At the PBEsol level, CsKOsO4 in I-4 shows a static dielectric constant of 5.2.
According to LDA, Ga3AlAs2Sb2 in Pmm2 has a volume of 25.0 Å³/atom.
At the HSE06 level, orthorhombic WCrMo in Fmm2 shows a density of states within about 0.4 eV of the Fermi level of 0.441 states/eV per atom, a highest zone-centre vibration of the computed cell of 355.6 cm⁻¹ and an energy of mixing from WCr2 and WMo2 in the I4/mmm structure of 30.64 meV/atom.
At the PET-OMat-S (machine-learned potential) level, monoclinic Sn2Ge2S3Se in Cm (+2% biaxial strain in the (001) plane, other dimensions held) (remark: without LO-TO splitting) shows a highest zone-center phonon of 237 cm-1.
According to SCAN+rVV10, CaPN in P21/m has a formation energy of -1.07 eV/atom.
According to revTPSS, trigonal RbPbSbBr6 in P312 (remark: doubtful: it includes the strain energy of another functional's geometry) has a formation energy of -1.09 eV/atom.
Measurements on Ba2Tl2O5 (Pnma) find a volume of 18.17 Å³/atom (diffraction). At the r2SCAN level, Ba2Tl2O5 in Ima2 shows a volume of 18.2 Å³/atom.
According to MS-PBEl, tetragonal Ag2ZnSiS4 in I-4 has a hole mass (harmonic mean over directions) of 1.011 m_e.
At the PBEsol level, monoclinic Mg2Zn2TeS3 in Cm shows a bulk modulus of 58 GPa.
At the r2SCAN level, tetragonal Mg3Zn2Sn in P4/mmm shows a formation energy of -0.06 eV/atom.
At the PET-MAD-S 1.6 (machine-learned potential) level, cubic AgTeF6 in Fm-3m shows a volume of 20.1 Å³/atom.
According to r2SCAN, CaMo2O4 in I41/amd (+2.4% uniaxial strain along [100]) (remark: without LO-TO splitting) has a highest zone-center phonon of 589 cm-1.
According to r2SCAN, rhombohedral Ga8PAs6Sb in R3m has a lowest optical phonon at the zone centre (negative if imaginary) of 31.32 cm⁻¹, a mean lattice thermal conductivity at 300 K of 23.40 W/(m K), a lattice thermal conductivity across the c axis at 300 K of 26.81 W/(m K), a lattice thermal conductivity along the c axis at 300 K of 16.59 W/(m K) and a mean lattice thermal conductivity at 300 K with a single isotope of each element of 23.91 W/(m K).
According to r2SCAN, tetragonal Sc3Ru2Ni in P4/mmm has a formation energy of -0.61 eV/atom.
According to PET-OMAD-S (machine-learned potential), cubic CuBC4N4 in P-43m (+2.4% biaxial strain in the (111) plane) has an energy relative to the unstrained cell of 2.673 meV/atom and a mean in-plane stress, positive in tension of 1.533 GPa.
At the r2SCAN level, monoclinic ScGe2SbTe5 in Cm shows a hole mass (harmonic mean over directions) of 0.251 m_e.